Simulation summary

* CaMgCuS3 (space group P-6, No. 174): PBEsol computed electronic band gap 0.00 eV
* ordered Ge0.2Si0.8 (space group C2/m, No. 12), +3% strain along [010], no Poisson relaxation: SevenNet-l3i5 (machine-learned potential) strain-induced change in total energy 8.642 meV/atom, σ (uniaxial, tension positive) 4.276 GPa
* ordered Cd0.5Zn0.5O (space group P3m1, No. 156), uniaxial [0001] strain of -3%: PBEsol average lateral strain 1.301 %
* GaBAsSb (space group Pmm2, No. 25): PBE volume 21.1 A^3/atom
* RbKMnF4 (space group I4mm, No. 107): PBEsol+U electron effective mass 0.50 m0
* ZnGeTe2 (space group P4/mmm, No. 123): PBEsol volume 24.0 A^3/atom
* GeSc4Te7 (space group P-3m1, No. 164), (0001)-plane biaxial strain: +1.6%, cell clamped out of plane: HSEsol computed electronic band gap 1.21 eV
* pyrochlore La2Ti2O7 (space group Fd-3m), +1% uniaxial strain along [110]: HSE06 computed lowest direct bandgap 4.279 eV; vs experimental value: unstrained La2Ti2O7 (layered perovskite, P21): band gap 4.05 eV (powder, UV-Vis diffuse reflectance)